{"compound": "Nb4MoCN4", "space_group": "P3m1, No. 156", "system": "neutral vacant Mo site (Va_Mo), 40 atoms per supercell, pure elements as reference", "method": "HSE06", "remark": "doubtful: it includes the strain energy of another functional's geometry", "ΔEf [eV]": 5.96}
{"compound": "LaMn2Al2C", "space_group": "P4/mmm, No. 123", "system": "neutral Al self-interstitial (Al_i), 24 atoms per supercell, pure elements as reference", "method": "r2SCAN", "remark": "doubtful: the cell may not be fully relaxed", "ΔEf [eV]": 2.94}
{"compound": "InAlGa3Sb5", "space_group": "Cm", "method": "r2SCAN", "mean atomic volume [Å³ per atom]": 30.2}
{"compound": "Co2HfCSi", "space_group": "Cmcm, No. 63", "system": "neutral O interstitial defect (O_i), cell size N_atoms = 30", "method": "r2SCAN", "largest host-atom relaxation distance [angstrom]": 0.302}
{"compound": "BaRu2Ge2", "space_group": "Fddd, No. 70", "system": "(010)-oriented surface, d_slab = 15.7 Å", "method": "r²SCAN+SOC", "density of states within about 0.2 eV of the Fermi energy [states/eV per atom]": 0.517}
{"compound": "Co2PtTe6", "space_group": "P-31m, No. 162", "system": "(11-20)-oriented surface, d_slab = 13.4 Å", "method": "HISS", "remark": "doubtful: it includes the strain energy of another functional's geometry", "surface energy σ [J/m²]": 0.89}
{"compound": "SrHfP2", "space_group": "R3m", "system": "neutral Sr vacancy, 28-atom cell, from the pure elements", "method": "MACE-MPA-0 (machine-learned potential)", "ΔEf [eV]": 2.80}
{"compound": "UPdSn", "space_group": "P6_3/mmc, No. 194", "system": "neutral vacant Sn site (Va_Sn), cell size N_atoms = 36", "method": "PBEsol", "density of states within about 0.4 eV of the Fermi energy [states/eV per atom]": 1.564, "DOS spin polarization near EF [%]": 53.16, "total spin magnetic moment of the cell [Bohr magnetons]": 31.57, "maximum atom-resolved spin moment [Bohr magnetons]": 2.063}
{"compound": "ordered Ga0.8Al0.2P0.6Sb0.4", "space_group": "Cm, No. 8", "method": "r2SCAN", "me* [m_0]": 0.24}
{"compound": "W4Te3Se9", "space_group": "P1", "method": "rVV10", "E_f [eV atom⁻¹]": -0.10}
{"compound": "TiSi2C3", "space_group": "P3m1, No. 156", "system": "(11-20)-oriented surface, d_slab = 9.4 Å", "method": "vdW-DF3-opt1", "EA [eV]": 4.12}
{"compound": "Ti3Mo2Ni", "space_group": "P4/mmm", "method": "PBEsol", "E_f [eV atom⁻¹]": -0.21}
{"compound": "CuInSe2", "space_group": "I-42m", "observed": "CuInSe2 (I-42d): bulk modulus 72 GPa (X-ray diffraction in a diamond anvil cell)", "method": "PBEsol", "compression modulus [GPa]": 22}
{"compound": "BaRhF6", "space_group": "R-3m, No. 166", "method": "LDA", "density of states within about 0.4 eV of the Fermi energy [states/eV per atom]": 0.700}
{"compound": "Co3Ni5Cu2", "space_group": "P3m1, No. 156", "method": "HSE12s", "density of states within about 0.4 eV of the Fermi energy [states/eV per atom]": 0.344, "DOS spin polarization near EF [%]": -31.75, "maximum atom-resolved spin moment [Bohr magnetons]": 2.269}
{"compound": "ordered Ba0.5Sr0.5GaAl", "space_group": "P4mm, No. 99", "system": "neutral H interstitial defect (H_i), cell size N_atoms = 24", "method": "r²SCAN+SOC", "density of states within about 0.4 eV of the Fermi energy [states/eV per atom]": 0.281}
{"compound": "Li4SeO5", "space_group": "C2/c, No. 15", "system": "(001)-oriented surface, d_slab = 15.5 Å", "method": "HSE12s", "E_vac − E_VBM [eV]": 6.98}
{"compound": "ordered Mg2Al1.5Ga0.5Te2Se3", "space_group": "Cm, No. 8", "method": "PET-OMAD-S+D3(BJ) (machine-learned potential)", "E_f [eV atom⁻¹]": -0.71}
{"compound": "MgSc4Ir2Cu", "space_group": "R-3m", "system": "neutral Cu vacancy, 32-atom cell", "method": "r2SCAN", "average outward displacement of the defect's nearest neighbors [angstrom]": -0.057, "largest host-atom relaxation distance [angstrom]": 0.116}
{"compound": "MnCo3Se4", "space_group": "P-43m, No. 215", "system": "Cu on the Mn site (Cu_Mn), 1 of 4 replaced", "method": "LDA", "density of states within about 0.4 eV of the Fermi energy [states/eV per atom]": 0.963}
{"compound": "TiCoAl", "space_group": "Cmcm", "system": "(110) surface, 10.9 Å film", "method": "MS-PBEl", "E_vac − EF [eV]": 3.34}
{"compound": "La2Ru2Al", "space_group": "Immm", "system": "(100) surface, 4.0 Å film", "method": "PBEsol", "E_vac − EF [eV]": 2.90}
{"compound": "ordered Ga0.5Al1.5BP3", "space_group": "C2, No. 5", "method": "r2SCAN", "unit-cell parameter a [angstrom]": 5.107, "b lattice parameter [angstrom]": 15.98, "unit-cell parameter c [angstrom]": 5.107}
{"compound": "BiSb2Te3", "space_group": "P-3m1, No. 164", "system": "neutral vacant Te site (Va_Te) (next to 3 Sb), 48 atoms per supercell, pure elements as reference", "method": "r²SCAN+D3(BJ)", "ΔEf [eV]": 1.89}